{"compound": "Be4As2Te", "space_group": "P42/nmc", "method": "r²SCAN", "bulk elastic modulus [GPa]": 74}
{"compound": "Hf2Si3Bi2", "space_group": "P21/m", "method": "r²SCAN+rVV10", "atomic volume [Å³/atom]": 21}
{"compound": "Co2MnSiO6", "space_group": "P-1", "method": "r²SCAN+U", "total magnetic moment per atom [μB/atom]": 0.4}
{"compound": "cubic perovskite SrFeO3", "space_group": "Pm-3m", "system": "(100) surface", "method": "r²SCAN", "E_surf [J/m²]": 1.2}
{"compound": "Ru2AgP3", "space_group": "Cmc21", "method": "r²SCAN+rVV10", "theoretical density [g/cm3]": 7.55, "energy above the convex hull of competing phases [meV/atom]": 70, "E_coh [eV atom⁻¹]": 5.03, "N(EF) [per eV per atom]": 0.21}
{"compound": "Bi2Se5", "space_group": "Pmmn", "method": "r²SCAN+D4", "atomic volume [Å³/atom]": 32}
{"compound": "Ti3NbO8", "space_group": "P2/m", "method": "r²SCAN", "computed energy gap [eV]": 0.0}
{"compound": "Ta2Fe3Co", "space_group": "R-3m", "method": "r²SCAN", "remark": "the magnetic order is undecided", "total magnetic moment per atom [μB/atom]": 0.0}
{"compound": "B-type Y2O3", "system": "start: r²SCAN", "method": "G₀W₀@r²SCAN", "min. Eg^dir (G0W0, r2SCAN start) [eV]": 6.47, "energy difference between the lowest direct and fundamental quasiparticle gaps (G₀W₀, r²SCAN starting point) [eV]": 0.22, "experiment": "Y2O3 (cubic bixbyite, Ia-3): optical gap = 5.71 eV (powder, diffuse reflectance)"}
{"compound": "ZnSnSiO5", "space_group": "P1", "method": "r²SCAN+rVV10", "formation energy from the elements [eV atom⁻¹]": -2.3}
{"compound": "BiMnO3", "space_group": "P63cm", "method": "r²SCAN+rVV10", "theoretical density [g/cm3]": 7.82, "E_coh [eV atom⁻¹]": 4.58, "experiment": "BiMnO3 (perovskite): density = 8.43 g/cm³ (from unit-cell volume)"}
{"compound": "Rh2PdSi3", "space_group": "Pnma", "method": "r²SCAN", "formation energy from the elements [eV atom⁻¹]": -0.8}